Computed values

- orthorhombic Mn3Ir5 (Cmmm, no. 65): r²SCAN maximum local magnetic moment 3.51 Bohr magnetons, volume magnetization μ_0M 0.22 T, absolute DOS spin polarization at E_F 49 %, energetic preference for ferromagnetism over the lowest-lying alternative ordering -200 meV per magnetic atom
- hexagonal Sr5V3O13 (P6_3/m, no. 176): r2SCAN+U maximum local magnetic moment 0.89 Bohr magnetons, volume magnetization μ_0M 0.00 T, energetic preference for ferromagnetism over the lowest-lying alternative ordering -5 meV per magnetic atom
- orthorhombic Zr3V2MnGe3 (Pmmn, no. 59): r²SCAN maximum local magnetic moment 3.38 Bohr magnetons, volume magnetization μ_0M 0.00 T, absolute DOS spin polarization at E_F 0.00 %, energetic preference for ferromagnetism over the lowest-lying alternative ordering -140 meV per magnetic atom
- orthorhombic Ni8Al15SiO32 (Cmm2, no. 35): r²SCAN (remark: the magnetic order is undecided) maximum local magnetic moment 1.63 Bohr magnetons, volume magnetization μ_0M 0.16 T, absolute DOS spin polarization at E_F 97 %, energetic preference for ferromagnetism over the lowest-lying alternative ordering -5 meV per magnetic atom
- trigonal CoOs4Ir4Au (P-3m1, no. 164): r²SCAN (remark: the magnetic order is undecided) maximum local magnetic moment 2.10 Bohr magnetons, volume magnetization μ_0M 0.00 T, absolute DOS spin polarization at E_F 0.00 %, energetic preference for ferromagnetism over the lowest-lying alternative ordering -1 meV per magnetic atom
- NaCaGd2AlTiO8 (P-421m): r²SCAN (remark: the magnetic order is undecided) maximum local magnetic moment 6.85 Bohr magnetons, volume magnetization μ_0M 0.00 T, energetic preference for ferromagnetism over the lowest-lying alternative ordering -2.5 meV per magnetic atom
- Mn15FeV4N20 (P4/m): r²SCAN maximum local magnetic moment 3.47 Bohr magnetons, volume magnetization μ_0M 0.26 T, absolute DOS spin polarization at E_F 46 %, energetic preference for ferromagnetism over the lowest-lying alternative ordering -110 meV per magnetic atom
- tetragonal Mg24Zn4PdV3O32 (I4/mmm, no. 139): r2SCAN+U (remark: the magnetic order is undecided) maximum local magnetic moment 2.23 Bohr magnetons, volume magnetization μ_0M 0.06 T, absolute DOS spin polarization at E_F 89 %, energetic preference for ferromagnetism over the lowest-lying alternative ordering -25 meV per magnetic atom
- rosiaite-type manganese antimonate: r2SCANh maximum local magnetic moment 4.36 Bohr magnetons, volume magnetization μ_0M 0.00 T, energetic preference for ferromagnetism over the lowest-lying alternative ordering -4 meV per magnetic atom [measured: saturation moment per atom 0.5444 μB (powder, in a saturating field, 2.4 K, pulsed-field magnetisation up to 25 T); MnSb2O6 (trigonal chiral P321): ordered moment 4.6 μB (for Mn, 2.6 K, neutron powder diffraction)]
- monoclinic AgFeMo2O8 (C2/c, no. 15): r2SCAN+U maximum local magnetic moment 4.01 Bohr magnetons, volume magnetization μ_0M 0.00 T, energetic preference for ferromagnetism over the lowest-lying alternative ordering -4 meV per magnetic atom
- tetragonal Fe5Pt2 (I4/mmm, no. 139): r²SCAN (remark: the magnetic order is undecided) maximum local magnetic moment 3.13 Bohr magnetons, volume magnetization μ_0M 0.00 T, absolute DOS spin polarization at E_F 0.00 %, energetic preference for ferromagnetism over the lowest-lying alternative ordering -3 meV per magnetic atom
- triclinic LiCr4Mo(CO)20(C2HNF2)3(CN)F2 (P1, no. 1): r2SCAN+rVV10 (remark: the magnetic order is undecided) maximum local magnetic moment 1.86 Bohr magnetons, volume magnetization μ_0M 0.05 T, energetic preference for ferromagnetism over the lowest-lying alternative ordering 0.0 meV per magnetic atom
- hexagonal LiGdSn (P6_3mc, no. 186): r²SCAN (remark: the magnetic order is undecided) maximum local magnetic moment 7.19 Bohr magnetons, volume magnetization μ_0M 0.00 T, absolute DOS spin polarization at E_F 2 %, energetic preference for ferromagnetism over the lowest-lying alternative ordering -9 meV per magnetic atom
- triclinic KMnS2 (P-1, no. 2): r²SCAN maximum local magnetic moment 3.54 Bohr magnetons, volume magnetization μ_0M 0.00 T, energetic preference for ferromagnetism over the lowest-lying alternative ordering -93 meV per magnetic atom
- triclinic Hf7WO16 (P1, no. 1): r²SCAN maximum local magnetic moment 0.92 Bohr magnetons, volume magnetization μ_0M 0.00 T, energetic preference for ferromagnetism over the lowest-lying alternative ordering -1 meV per magnetic atom
- trigonal Li6UHf2N6 (P-31m, no. 162): r²SCAN maximum local magnetic moment 1.32 Bohr magnetons, volume magnetization μ_0M 0.00 T, energetic preference for ferromagnetism over the lowest-lying alternative ordering -15 meV per magnetic atom
- trigonal La5Ge2Se2 (P-3m1, no. 164): r2SCAN+D4 (remark: the magnetic order is undecided) maximum local magnetic moment 0.17 Bohr magnetons, volume magnetization μ_0M 0.07 T, absolute DOS spin polarization at E_F 30 %
- orthorhombic Ce8Pt2ZrO20 (Cmmm, no. 65): r²SCAN maximum local magnetic moment 0.12 Bohr magnetons, volume magnetization μ_0M 0.02 T, absolute DOS spin polarization at E_F 84 %, energetic preference for ferromagnetism over the lowest-lying alternative ordering 4.6 meV per magnetic atom
- Cs2NaCeF6 elpasolite: r2SCAN+U (remark: the magnetic order is undecided) maximum local magnetic moment 0.93 Bohr magnetons, volume magnetization μ_0M 0.06 T, energetic preference for ferromagnetism over the lowest-lying alternative ordering 0.0 meV per magnetic atom
- triclinic Na4Fe5O10 (P-1, no. 2): r2SCAN+U+rVV10 (remark: the magnetic order is undecided) maximum local magnetic moment 3.98 Bohr magnetons, volume magnetization μ_0M 0.00 T, energetic preference for ferromagnetism over the lowest-lying alternative ordering -19 meV per magnetic atom
- triclinic Mg7MoInSn7Sb16 (P1, no. 1): r2SCAN+rVV10 maximum local magnetic moment 2.04 Bohr magnetons, volume magnetization μ_0M 0.03 T, absolute DOS spin polarization at E_F 95 %, energetic preference for ferromagnetism over the lowest-lying alternative ordering 9 meV per magnetic atom
- monoclinic Na2ZnCoO4 (P2/c, no. 13): r²SCAN maximum local magnetic moment 0.84 Bohr magnetons, volume magnetization μ_0M 0.00 T, energetic preference for ferromagnetism over the lowest-lying alternative ordering -2 meV per magnetic atom
- rhombohedral Ni3MnO6 (R3, no. 146): HSE06 maximum local magnetic moment 2.55 Bohr magnetons, volume magnetization μ_0M 0.13 T, energetic preference for ferromagnetism over the lowest-lying alternative ordering -49 meV per magnetic atom
- orthorhombic Y2ScTiGe2 (Pccm, no. 49): r²SCAN maximum local magnetic moment 1.05 Bohr magnetons, volume magnetization μ_0M 0.04 T, absolute DOS spin polarization at E_F 28 %, energetic preference for ferromagnetism over the lowest-lying alternative ordering -15 meV per magnetic atom
- rock-salt europium monoxide: r²SCAN maximum local magnetic moment 6.64 Bohr magnetons, volume magnetization μ_0M 2.54 T, absolute DOS spin polarization at E_F 84 %, energetic preference for ferromagnetism over the lowest-lying alternative ordering 44 meV per magnetic atom [measured: ordered moment 6.9 μB (rock salt, for Eu), saturation magnetisation 2.4 T (NaCl type, approximate)]
- monoclinic Ba4(CN2)2N (C2/m, no. 12): r2SCAN+rVV10 maximum local magnetic moment 0.33 Bohr magnetons, volume magnetization μ_0M 0.00 T, absolute DOS spin polarization at E_F 0.00 %, energetic preference for ferromagnetism over the lowest-lying alternative ordering -27 meV per magnetic atom
- cubic perovskite KUO3: r²SCAN maximum local magnetic moment 0.92 Bohr magnetons, volume magnetization μ_0M 0.00 T, energetic preference for ferromagnetism over the lowest-lying alternative ordering -15 meV per magnetic atom [measured: ordered moment 0.2 μB (for U, roughly, at a low temperature, by neutron diffraction, on a powder)]
- orthorhombic iron tungstate (Cmmm, no. 65): r2SCAN+U maximum local magnetic moment 4.00 Bohr magnetons, volume magnetization μ_0M 0.00 T, energetic preference for ferromagnetism over the lowest-lying alternative ordering -83 meV per magnetic atom [measured: FeWO4 (P2/c): ordered moment 4.75 μB (for Fe, 30 K, neutron powder diffraction)]
- hexagonal La3Lu3MoSb2 (P-62m, no. 189): r²SCAN (remark: the magnetic order is undecided) maximum local magnetic moment 0.24 Bohr magnetons, volume magnetization μ_0M 0.00 T, absolute DOS spin polarization at E_F 0.00 %, energetic preference for ferromagnetism over the lowest-lying alternative ordering -2 meV per magnetic atom
- Cr23C6-type Fe23B6 (Fm-3m): r²SCAN maximum local magnetic moment 3.08 Bohr magnetons, volume magnetization μ_0M 2.21 T, absolute DOS spin polarization at E_F 37 %, energetic preference for ferromagnetism over the lowest-lying alternative ordering 51 meV per magnetic atom [measured: saturation magnetisation 1.696 T]
- monoclinic Ni6Pt (C2/m, no. 12): r²SCAN maximum local magnetic moment 0.85 Bohr magnetons, volume magnetization μ_0M 0.72 T, absolute DOS spin polarization at E_F 75 %, energetic preference for ferromagnetism over the lowest-lying alternative ordering 57 meV per magnetic atom
- orthorhombic Fe2RhB2 (Cmmm, no. 65): r²SCAN maximum local magnetic moment 2.46 Bohr magnetons, volume magnetization μ_0M 1.37 T, absolute DOS spin polarization at E_F 27 %, energetic preference for ferromagnetism over the lowest-lying alternative ordering 7.3 meV per magnetic atom